Simulation summary

KI (space group Pm-3m)
functional: vdW-DF3-opt2
volumetric mass density: 3.67 g cm⁻³
formation energy with respect to competing phases: 41 meV per atom
measured: KI (Fm-3m): density = 3.13 g/cm³ (theoretical density)

cubic TmMgZn2 (space group Fm-3m)
functional: PBEsol, at 300 K with vibrations
vibrationally corrected PBEsol equilibrium volume at 300 K: 18.77 Å³/atom

orthorhombic SrHfSeS2 (space group Pnma)
functional: r2SCAN+rVV10
m_h* along the heaviest direction: 4.44 m0
vertical energy spacing from the valence band edge to the next band below: 0.10 eV
minimum interband spacing to the next-higher band over near-edge electron states: 0.08 eV
minimum VB1–VB2 splitting over states near the VBM: 0.00 eV
splitting between the spin-up and spin-down conduction band minima: 0.00 eV
energy separation between the VBM and the opposite-spin valence band edge: 0.00 eV

cubic sodium metatantalate (space group Pm-3m)
functional: r2SCAN
E_f: -2.9 eV/atom
measured: NaTaO3 (orthorhombic perovskite, Pnma): formation enthalpy = -1378 kJ/mol (powder, 298 K, oxide melt solution calorimetry with thermochemical cycle)

tetragonal ThBe2Ge2 (space group I4/mmm)
functional: PBEsol
E_f: -0.4 eV/atom

hexagonal Bi2Ti2PoS4 (space group P-6m2)
functional: r2SCAN+D4
E_f: -0.9 eV/atom

RbNaBr6 (space group P2/m)
functional: an independent-particle absorption spectrum (r2SCAN, shifted to HSE06's gap)
birefringence Δn at 589 nm: 0.830
index of refraction at 589 nm: 2.16
computed offset of the absorption edge above E_g: 0.15 eV

tetragonal Zr4RuOs3 (space group I4/mmm)
functional: r2SCAN
net magnetization: 0.0 μB/atom

ullmannite-type BiIrTe
functional: r2SCAN
remark: without LO-TO splitting
highest Γ-point phonon frequency: 182 cm-1

cubic La4C3 (space group I-43d)
functional: HSE06
net magnetization: 0.0 μB/atom

inverse perovskite Sc3AlC
functional: r2SCAN
E_f: -0.7 eV/atom

NaTcO4 (space group P4/nbm)
functional: r2SCAN
computed energy gap: 3.3 eV